Calculated properties

HSE06 gives RaLa4Si3O13 in P63 a computed smallest direct band-gap energy Eg,dir of 6.44 eV. HSE06 gives trigonal KYMg4Se4S2 in P-3m1 a computed smallest direct band-gap energy Eg,dir of 3.09 eV. HSE06 predicts that hexagonal hafnium(IV) sulfide in P63/mmc has a computed smallest direct band-gap energy Eg,dir of 1.83 eV. revTPSS predicts that InRhO3 in Pnma has a computed smallest direct band-gap energy Eg,dir of 0.41 eV. HSE06 predicts that AgIr2S4 in C2/m has a computed smallest direct band-gap energy Eg,dir of 1.74 eV, a computed SOC-corrected band gap of 1.57 eV, a theoretical density of 8.72 g/cm3 and an E_compound − E_competing phases of 41 meV per atom. HSE06 predicts that WMoS4 in P-3m1 has a computed smallest direct band-gap energy Eg,dir of 1.86 eV. Experiment gives WMoS4 (alloy, P63/mmc) a smallest direct gap of 1.85 eV (photoluminescence). HSE06 gives HgCdAs2P2 in C2 a computed smallest direct band-gap energy Eg,dir of 1.58 eV. r2SCAN+U gives hexagonal PbCoGeO4 in P63 a computed smallest direct band-gap energy Eg,dir of 3.25 eV.